At the GGA-PBEsol level, PdPtAs4 [P21/c] shows a formation energy of -0.44 eV/atom. At the GGA-PBE level, NbAlN₂ [R3̄m] (remark: doubtful: it includes the strain energy of another functional's geometry) shows a formation energy of -1.10 eV/atom. At the PW91 level, Al₂Ru₃Si [P3̄m1] shows a formation energy of -0.68 eV/atom. According to SevenNet-0+D3(BJ) (machine-learned potential), titanium(IV) oxide(B) [C2/m] has a formation energy of -3.10 eV/atom. When TiO2 (phase not stated) is measured, the formation enthalpy is -912 kJ/mol (rhombic form). According to SevenNet-0 (machine-learned potential), MoNbCN [P3m1] has a formation energy of -0.39 eV/atom. At the GGA-PBEsol level, RuO₂ (ruthenia) [P4₂/mnm] shows a formation energy of -1.12 eV/atom. As measured, RuO2 (P42/mnm) has a formation enthalpy of -313.5 kJ/mol (298.15 K, solid-electrolyte emf with measured heat capacities). At the r²SCAN level, Bi₂In₂CaSr₇ [Fmm2] shows a formation energy of -0.63 eV/atom. At the PBE+D3(BJ) level, CdI2-type stannic selenide shows a formation energy of -0.37 eV/atom. In experiments on it, the formation enthalpy is -120 kJ/mol, or -0.43 eV/atom (298 K, thermochemical tables). At the GGA-PBEsol level, SiGe [I4̄m2] shows a formation energy of 0.02 eV/atom. At the r²SCAN level, TiHfSi₂ [P2₁/m] (remark: doubtful: it includes the strain energy of another functional's geometry) shows a formation energy of -0.80 eV/atom. According to PBEsol+D3(BJ), RbAuS [Cmcm] has a formation energy of -0.79 eV/atom. At the GGA-PBEsol level, Sn₄PbSe₅ [I4/mmm] shows a formation energy of -0.47 eV/atom. According to GGA-PBEsol, rock-salt MgSe [Fm-3m] has a formation energy of -1.26 eV/atom. Experiment gives it a formation enthalpy of -272 kJ/mol (NaCl type (B1), 298 K). At the SevenNet-l3i5 (machine-learned potential) level, Zr₂HfCaBa₂O₉ [Amm2] shows a formation energy of -3.24 eV/atom. At the LDA level, wurtzite AlAs [P63mc] shows a formation energy of -0.47 eV/atom. In experiments on AlAs (cubic, F-43m), the formation enthalpy is -116.3 kJ/mol (298 K). According to PBE+D3(BJ), a 2D form of HfSrTe₆ [Amm2] (1 layer) has a formation energy of -0.58 eV/atom. At the RPBE level, InScN₂ [I4₁/amd] (remark: doubtful: it includes the strain energy of another functional's geometry) shows a formation energy of -0.56 eV/atom. At the GGA-PBE level, ThCr2Si2-type Ir₂LaSi₂ shows a formation energy of -1.03 eV/atom. According to GGA-PBE, Ge₃Sn₅ [Cm] has a formation energy of 0.12 eV/atom. At the PBE+D3(BJ) level, a 2D form of SnHfS₂Se₂ [Pm] (1 layer) shows a formation energy of -0.85 eV/atom. At the SevenNet-0+D3(BJ) (machine-learned potential) level, Li2Ge2O5 [Ccc2] shows a formation energy of -1.94 eV/atom. At the r²SCAN level, MgV₂O₆ (magnesium metavanadate) [C2/m] shows a formation energy of -2.69 eV/atom. Experiment gives MgV2O6 (C2/m) a formation enthalpy of -2202 kJ/mol, or -2.536 eV/atom (298 K). According to r²SCAN, CuAg5GaSn [Amm2] has a formation energy of 0.06 eV/atom. According to GGA-PBEsol, Al₂B₃As₂P₃ [Cm] has a formation energy of -0.16 eV/atom. At the LDA level, Pb2MoWO8 [I-4] shows a formation energy of -2.16 eV/atom. At the GGA-PBEsol level, Sn₅Mn₆YGe [P6̄m2] (remark: doubtful: it includes the strain energy of another functional's geometry) shows a formation energy of -0.18 eV/atom. According to PET-MAD-S 1.6 (machine-learned potential), Al₅GaSb₅As [Pmm2] has a formation energy of -0.30 eV/atom. According to PET-OMat-S (machine-learned potential), Pt₂Pd₃La [P6/mmm] has a formation energy of -0.64 eV/atom. At the GGA-PBE level, LaSbO4 [Cmc21] (remark: doubtful: it includes the strain energy of another functional's geometry) shows a formation energy of -2.04 eV/atom. At the MACE-MPA-0 (machine-learned potential) level, a 2D form of VPBr [P3m1] (1 layer) (remark: doubtful: it includes the strain energy of another functional's geometry) shows a formation energy of -0.48 eV/atom. According to GGA-PBE, HfTiO₄ (hafnium titanate) [P4/nbm] has a formation energy of -3.26 eV/atom. In the lab, HfTiO4 (orthorhombic alpha-PbO2 type, disordered, Pbcn) shows a formation enthalpy of -2034 kJ/mol (powder, 298 K, oxide-melt solution calorimetry with tabulated oxide enthalpies). At the RPBE level, Ti₂Mg₄SiGeO₁₂ [R3] (remark: doubtful: it includes the strain energy of another functional's geometry) shows a formation energy of -2.48 eV/atom.